According to MS2, potassium tantalate (KTaO3) (Pm-3m, No. 221) has a V/N of 12.7 Å³/atom. In the lab, it shows a volume of 12.69 Å³/atom (298 K, diffraction).